Computed values

With DFT (PBEsol), we obtain for ZnSnBi₂ [I-42d, no. 122] an elastic stiffness constant C33 of 55.51 GPa, an elastic stiffness constant C44 of 20.62 GPa, a ν_VRH of 0.326, a longitudinal sound speed in the polycrystalline material of 2.885 km s⁻¹, a transverse wave speed cT in a polycrystalline solid of 1.466 km s⁻¹ and a Debye temperature ΘD from the average sound velocity of 150.8 K. With DFT (PBEsol), we obtain for Zr₃Ti₃SiAs₂ [P-62m, no. 189] an elastic stiffness constant C33 of 240.8 GPa, an elastic stiffness constant C44 of 105.1 GPa, a ν_VRH of 0.251, a longitudinal sound speed in the polycrystalline material of 6.490 km s⁻¹, a transverse wave speed cT in a polycrystalline solid of 3.745 km s⁻¹ and a Debye temperature ΘD from the average sound velocity of 480.0 K. Calculations on Hf2PtS3Se3 [Cm] with HISS yield an average electron effective mass of 0.52 mₑ. Calculations on Na3ScF6 [P21/c] with DFT (r2SCAN) yield an a of 5.535 Å, a length of lattice vector b of 5.793 Å and a c-axis lattice parameter of 9.669 Å. As measured, it has a = 5.595 Å (single crystal, single-crystal X-ray diffraction, on the paper's own axes). With DFT (r2SCAN), we obtain for the (100) surface of In4GaAsSb4 [I-4m2] (6.7 Å film) a CBM depth below vacuum of 4.43 eV. With HSE12s, we obtain for the (100) surface of Ti2TaNi2Al5 [P4/mbm] (8.6 Å film) (remark: doubtful: it includes the strain energy of another functional's geometry) a surface energy per unit area of 1.62 J m⁻². Calculations on S substituting for O (4-fold site) in LuTaO4 [P2/c] (1 in 16) with hybrid DFT (HSE06) yield a substitution energy E_sub of 4.15 eV. Calculations on Ni₂As [Fm-3m, no. 225] with DFT (PBEsol) yield a ΔEf of -0.23 eV per atom. With hybrid DFT (HSE06), we obtain for germanium-site silicon in thortveitite-type Sc₂Ge₂O₇ (site fraction 1/6) a computed largest energy gap near the Fermi level of 6.484 eV and a computed electronic gap between occupied and empty levels of 6.484 eV. Calculations on Ba₂CaB₂S₆ [C2/m, no. 12] with DFT (r2SCAN) yield a ΔEf of -1.63 eV per atom. With DFT (r2SCAN), we obtain for the (11-20) surface of CsSrSbBr₆ [P312, no. 149] (3.8 Å slab) a nearest-neighbor distance averaged over all atoms of 2.828 Å, a vertical distance between the film's topmost and bottommost nuclei of 3.678 Å and a shortest interatomic distance d_min of 2.631 Å. Calculations on a neutral bismuth vacancy in CaLa₂CBi [P4/mmm, no. 123] (calculated in a cell of 30 atoms) with r²SCAN+SOC yield a DOS near EF (about ±0.4 eV) of 0.599 states/eV per atom. With DFT (PBEsol), we obtain for copper-site cadmium (next to 6 Ag and 6 Cu) in Ag₂Cu₃ [P4₂/m, no. 84] (site fraction 1/18) a DOS near EF (about ±0.4 eV) of 0.288 states/eV per atom. With hybrid DFT (HSE06), we obtain for a sheet of HgTeCl a computed largest energy gap near the Fermi level of 2.114 eV and a computed electronic gap between occupied and empty levels of 2.114 eV. With PET-OMat-S (machine-learned potential), we obtain for Ga₁₂Al₉Ge₂P₁₉ [P1, no. 1] (two solute atoms near each other) a binding energy Eb of the defect pair (negative for attraction) of 0.307 eV. Calculations on sulfur-site bismuth (next to 1 Ge) in Sr₂ZnGe₂OS₆ [P-42₁m, no. 113] (site fraction 1/12) with PBEsol+D3(BJ) (remark: doubtful: the moment doesn't fit the electron count, so bands are partly filled on this k-mesh) yield a net spin magnetisation per cell of 0.501 μ_B and a maximum local spin moment of 0.317 μ_B.